| formula | space group | system | theory | remark | result | experiment |
|---|---|---|---|---|---|---|
| PbSi4O9 | C2 | - | DFT-PBEsol | - | ΔH_f -2.58 eV atom⁻¹ | - |
| AgC2N3 | #62 | +1.2% (100) biaxial strain | DFT-HSE06 | - | computed band gap 4.83 eV | - |
| InAl5AsSb5 | P3m1 | - | OFR2 | - | hole effective mass (harmonic mean over directions) 0.176 m0 | - |
| Fe2PtB2 | #127 | - | BLYP | - | computed band gap 0.00 eV | - |
| EuPtAl2 | #63 | - | DFT-r2SCAN | - | magnetic moment 1.79 μB/atom | - |
| CrIrZn4 | #12 | - | DFT-r2SCAN | not the ground state | V/N 13.8 Å³/atom | - |
| YLiO2 | #194 | - | DFT-PBEsol | - | hole effective mass (harmonic mean over directions) 1.320 m0; elastic tensor component C11 190.9 GPa; elastic tensor component C12 62.27 GPa; elastic tensor component C13 48.18 GPa; elastic tensor component C33 226.2 GPa | - |
| Sr2OTe | P4/nmm | at 8 GPa | DFT-r2SCAN | - | strong optical absorption onset E_onset at 10 μm⁻¹ 3.365 eV; reflectivity at 589 nm 17.82 %; real refractive index (589 nm) 2.461; 589 nm extinction coefficient 0.004; real refractive index (193 nm) 2.313; 193 nm extinction coefficient 1.756 | - |
| Ti2MnFe | #221 | - | PET-OMat-S (machine-learned potential) | - | V/N 13.1 Å³/atom | - |
| Cd3Hg2Se4Te | #160 | - | PET-OMAD-S+D3(BJ) (machine-learned potential) | - | Voigt–Reuss–Hill shear modulus 12.39 GPa; isotropic Young's modulus in the Voigt–Reuss–Hill (VRH) scheme 34.48 GPa; elastic tensor component C11 74.44 GPa; elastic tensor component C12 44.52 GPa; elastic tensor component C13 39.63 GPa; elastic tensor component C33 79.35 GPa | - |
| ZrRu3N4 | #65 | under an applied pressure of 3 GPa | DFT-r2SCAN | - | distance from Ru to its farthest first-shell neighbor 2.183 angstrom; relative volume variation -0.954 % | - |
| Li2InGaS4 | #121 | - | PBE0 | - | computed E_g^dir 3.848 eV; median optical transition energy 8.381 eV | - |
| IrSeSO8 | #8 | - | MACE-MPA-0+D3(BJ) (machine-learned potential) | - | bulk modulus B 12 GPa | - |
| PdPtGe | #186 | +2.4% (0001) biaxial strain | MACE-MPA-0 (machine-learned potential) | - | V/N 16.4 Å³/atom | - |
| ZrTiSe3Te | #8 | -3% (100) biaxial strain, out-of-plane dimension fixed | rev-vdW-DF2 | - | N(E) within ~0.2 eV of E_F 0.296 states/eV per atom; total energy per atom referenced to zero strain 17.77 meV atom⁻¹; mean in-plane normal stress in the tension-positive convention -3.877 GPa | - |
| TiGe | #65 | - | SCAN+rVV10 | - | ΔH_f -0.58 eV atom⁻¹ | - |
| SnGe3Se3Te | #38 | +2% (100) biaxial strain, out-of-plane dimension fixed | DFT-PBEsol | - | median optical transition energy 1.632 eV; total energy per atom referenced to zero strain 6.377 meV atom⁻¹; mean in-plane normal stress in the tension-positive convention 2.125 GPa | - |
| ReCl6 | #162 | +2% (0001) biaxial strain | rev-vdW-DF2 | - | computed band gap 0.00 eV | - |
| NiIrCu6 | #123 | +2% (001) biaxial strain | SOGGA | - | V/N 11.5 Å³/atom | - |
| SrCaZnP2 | #36 | - | DFT-r2SCAN | - | ΔH_f -1.16 eV atom⁻¹ | - |
| D019 Fe3Ga | - | -1.5% (0001) biaxial strain | DFT-PBEsol | doubtful | total energy per atom referenced to zero strain 6.886 meV atom⁻¹ | - |
| AgCS3 | #167 | - | MACE-MPA-0 (machine-learned potential) | doubtful: it relaxed to a cell whose proportions differ from the given one's by over 8%; without LO-TO splitting | ω_max(Γ) 751 cm^-1 | - |
| CrVNbN3 | #107 | at the lattice parameters of CrTiNbN3 | DFT-r2SCAN | - | N(E) within ~0.2 eV of E_F 0.285 states/eV per atom; degree of spin polarisation around E_F -3.06 %; largest on-site spin moment 2.542 μB | - |
| Sc2GeTe | #156 | P3m1 ordering, 25% unlike pairs | DFT-PBEsol | - | V/N 22.8 Å³/atom | - |
| RuO4 | C2/c | -1% biaxial strain in the (001) plane | BEEF-vdW | - | computed band gap 2.48 eV | - |
| WTe2 | #187 | -1.5% (0001) biaxial strain | r²SCAN+rVV10 | - | m_e* 0.44 m0 | - |
| scheelite-type ZrSiO4 | - | under an applied pressure of 12 GPa | DFT-r2SCAN | - | V/N 9.4 Å³/atom | ZrSiO4 (I41/a) at ambient pressure: volume 10.09 Å³/atom (diffraction) |
| HfNi3 | #59 | - | r²SCAN+rVV10 | - | V/N 12.6 Å³/atom | - |
| VSnS2Se2 | #6 | +4.5% (100) biaxial strain | rev-vdW-DF2 | - | V/N 22.7 Å³/atom | - |
| C3H3IO2 | Cmce | at 2 GPa | r²SCAN+D3(BJ) | - | distance from H to its farthest first-shell neighbor 1.083 angstrom; relative volume variation -11.75 % | - |
| BaSrGa2Cl10 | #44 | - | SOGGA | - | computed band gap 2.34 eV | - |
| Rb2KNaCu2As2 | #6 | - | PET-OMat-S (machine-learned potential) | - | ΔH_f -0.31 eV atom⁻¹ | - |